Calculated properties

According to DFT (r2SCAN), orthorhombic ZnBaS2 in Pnma has an atomic volume of 24.9 A^3/atom. According to DFT (r2SCAN), orthorhombic Zr2ScLiO6 in Pmc2_1 has a formation enthalpy of -3.49 eV per atom. According to DFT (r2SCAN), A15 Ta3Si in Pm-3n has a total magnetic moment per atom of 0.00 μ_B/atom. At the r²SCAN+rVV10 level, K4Ca2Sb2Te in I4/mmm shows a total magnetic moment per atom of 0.00 μ_B/atom. At the DFT (r2SCAN) level, orthorhombic RhSbSe2S in Pnma shows an atomic volume of 22.4 A^3/atom. According to DFT (r2SCAN), triclinic Sr7Rb34S24 in P1 has an atomic volume of 37.2 A^3/atom. At the DFT (r2SCAN) level, rhombohedral Zn17Y2 in R-3m shows a calculated energy gap of 0.00 eV. According to DFT (r2SCAN), cubic Al3Sr4LiN6 in Im-3m has a total magnetic moment per atom of 0.00 μ_B/atom. At the DFT (r2SCAN) level, SrMgFeH5 in I4/mmm shows a total magnetic moment per atom of 0.00 μ_B/atom. According to r²SCAN+U, triclinic MoScSr2O6 in P-1 has a density ρ of 5.30 g cm⁻³ and an energy above the convex hull of competing phases of -38 meV/atom. According to r²SCAN+rVV10, orthorhombic GaMn2AgSe4 in Pmn2_1 has a maximum local magnetic moment of 4.22 μB, a μ_0M_s of 0.00 T and a FM stabilisation energy against the most favourable competing order of -80 meV per magnetic atom. According to hybrid DFT (HSE06), KTaF6 in P-31c has a calculated energy gap of 8.82 eV. According to DFT (r2SCAN), ScMn6GaSn5 in P-6m2 has a density ρ of 7.28 g cm⁻³, an energy above the convex hull of competing phases of 8 meV/atom, a cohesion energy of 3.45 eV per atom and a total DOS at the Fermi energy of 0.61 per eV per atom. According to DFT (r2SCAN), CuCr2O4(SO4)2 in P-1 has an atomic volume of 12.9 A^3/atom. At the DFT (r2SCAN) level, orthorhombic Y2LaC4S in Immm shows a total magnetic moment per atom of 0.00 μ_B/atom. According to DFT (r2SCAN), NaSrFe2O6 in P4/mmm has a total magnetic moment per atom of 0.76 μ_B/atom. According to r²SCAN+rVV10, monoclinic CsC8P in C2/m has a formation enthalpy of -0.03 eV per atom. According to r²SCAN+U, trigonal Fe4PbBaO8 in P312 has a formation enthalpy of -1.79 eV per atom. According to DFT (r2SCAN), cubic ScTh3 in Pm-3m has a modulus of elasticity in shear of 32 GPa and an elastic modulus (E) of 80 GPa. According to DFT (r2SCAN), TiFe in P4mm has a density ρ of 6.51 g cm⁻³, an energy above the convex hull of competing phases of 76 meV/atom, a cohesion energy of 4.83 eV per atom and a total DOS at the Fermi energy of 0.60 per eV per atom. Experiment gives TiFe (Pm-3m) a density of 6.5 g/cm³ (298 K, as-cast). According to DFT (r2SCAN), trigonal Mg5SrN4 in P-3m1 has a calculated energy gap of 2.25 eV. According to r²SCAN+rVV10, LiY2CuTe4 in R3m has an atomic volume of 28.1 A^3/atom. According to r²SCAN+rVV10, Zn2In2S5 in P63mc has an atomic volume of 21.8 A^3/atom. Experiment gives Zn2In2S5 (R3m) a volume of 22.00 Å³/atom (diffraction). According to DFT (r2SCAN), FeBe in P63/mmc has a formation enthalpy of -0.06 eV per atom. At the DFT (r2SCAN) level, U2Be in P6/mmm shows an atomic volume of 15.8 A^3/atom. According to DFT (r2SCAN), trigonal CuYTe2 in P-3m1 has a density ρ of 6.00 g cm⁻³ and a cohesion energy of 4.17 eV per atom. At the DFT (r2SCAN) level, tetragonal Al8MgSc4 in I4/m shows a total magnetic moment per atom of 0.00 μ_B/atom. At the DFT (r2SCAN) level, tetragonal In3Rh4Dy in P4/mmm (remark: 4f levels left out) shows a calculated energy gap of 0.00 eV. According to PBEsol+DMFT at 600 K with a fixed double counting, paramagnetic, cubic ZnCo3N in Pm-3m (double counting: fixed, kelvin: 600) has a DMFT gap in the paramagnetic phase of 0.0 eV, a DMFT quasiparticle mass enhancement m*/mb of 2.2, a coefficient of the T-linear electronic heat capacity per formula unit in DMFT of 39.2 mJ/(mol K²), a largest dynamically screened local magnetic moment along a single axis in the paramagnetic phase (DMFT) of 0.6 μB and a maximum DMFT instantaneous local moment √⟨m_z²⟩ of 1.51 μB. At the TASK level, NaNbF6 in Fm-3m shows a calculated energy gap of 6.81 eV. According to r²SCAN+rVV10, trigonal SnCu3I6 in P312 has a density ρ of 5.66 g cm⁻³, an energy above the convex hull of competing phases of 38 meV/atom and a cohesion energy of 2.73 eV per atom. According to r²SCAN+U, tetragonal Fe2CsO4 in I-4 has a formation enthalpy of -1.49 eV per atom.